[r²SCAN] LiSiB (#187): crystallographic density Dx = 2.41 g/cm3, formation energy with respect to competing phases = 170 meV atom⁻¹, E_coh = 4.19 eV/atom
[a hybrid's calculation of manganese's light (HSE06 ΔSCF on r²SCAN+U's structure, scaled to measurement)] orthorhombic CaHfO3 (Pnma), ion: Mn2+: Mn²⁺ emission energy = 1.87 eV
[r²SCAN+rVV10] Y2SrTe4 (#10): total magnetic moment per atom = 0.00 μ_B/atom
[r²SCAN] SrZrO3 (Pnma), (112) surface: E_surf = 1.32 J m⁻²
[HSE06] CaMg4O5 (R-3m): calculated Eg (direct) = 6.12 eV
[r²SCAN] NaGaSi (P4/nmm): formation energy from the elements = -0.07 eV/atom
[PBEsol] Hf2Y3RbO9 (#11): crystallographic density Dx = 6.81 g/cm3, formation energy with respect to competing phases = 58 meV atom⁻¹
[r²SCAN] MgTi2N (P-3m1) (remark: the magnetic order is undecided): μ0M = 0.04 T, absolute value of the spin polarization at EF = 16 %, energy of the lowest non-ferromagnetic order relative to the ferromagnetic state = 1.3 meV per magnetic atom